First-principles data

Compound & Space group & System & Method & Remark & Result & experiment \\
\hline
Co$_2$Ni$_2$Mn & R-3m & - & GGA-PBEsol & - & total magnetic moment per atom 0.4 μ_B/atom & - \\
rocksalt HfN & - & - & WC & - & volume per atom 11 Å³ per atom & volume 11.53 Å³/atom (diffraction) \\
W$_2$SeTe$_3$ & - & 2D form, uniaxial strain of +1.5% in the sheet plane, transverse to the shortest primitive vector & GGA-PBE & doubtful & ionization potential 4.7 eV & - \\
LiSrGaP2 & I-4m2 & +1% uniaxial strain along [110] & SevenNet-l3i5 (machine-learned potential) & - & volume per atom 20 Å³ per atom & - \\
Zr$_2$Se$_3$S & - & 2D form & GGA-PBE & - & electron effective mass m* 0.36 m_0 & - \\
GdIr$_3$B$_3$Si & P6$_3$/m & - & PBE+U & - & total magnetic moment per atom 0.9 μ_B/atom & - \\
HgHfCO & P3m1 & - & optB88-vdW & doubtful: the gap is so narrow that the bands may be inverted & hole eff. mass (directional harmonic avg.) 1.266 m_0 & - \\
Pr$_{11}$Ni$_4$In$_9$ & Cmmm & - & GGA-PBE & - & unit-cell parameter a 14.96 Å; b-axis length 22.43 Å; length of lattice vector c 3.794 Å & a = 14.791 Å (polycrystal, powder X-ray diffraction, on the paper's own axes) \\
Ga$_4$Al$_2$P$_3$As$_3$ & P3m1 & - & r2SCAN+D3(BJ) & - & electron effective mass m* 0.15 m_0 & - \\
CaMnSi & P4/nmm & +1.5% [001] uniaxial strain, lateral dimensions fixed & revPBE & - & total magnetic moment per atom 0.7 μ_B/atom & - \\
PdNi & P-3m1 & - & LDA & - & total magnetic moment per atom 0.5 μ_B/atom & - \\
NaCl-type GdP & - & - & r2SCAN+D3(BJ) & - & total magnetic moment per atom 3.5 μ_B/atom & - \\
MgNiO$_2$ & Fd-3m & cell parameters taken from FeNiO$_2$ & PW91 & - & maximum site-projected spin moment 1.549 μB & - \\
NbPt$_6$Si$_6$ & P6/mmm & external pressure of 10 GPa & GGA-PBEsol & - & volume per atom 14 Å³ per atom & - \\
CaMgAsI & Pmm2 & - & GGA-PBE & doubtful & hole eff. mass (directional harmonic avg.) 1.952 m_0 & - \\
WS2 & - & sheet, +4.5% uniaxial strain along a shortest lattice vector & GFN1-xTB (tight binding) & - & calculated smallest direct gap 1.845 eV & - \\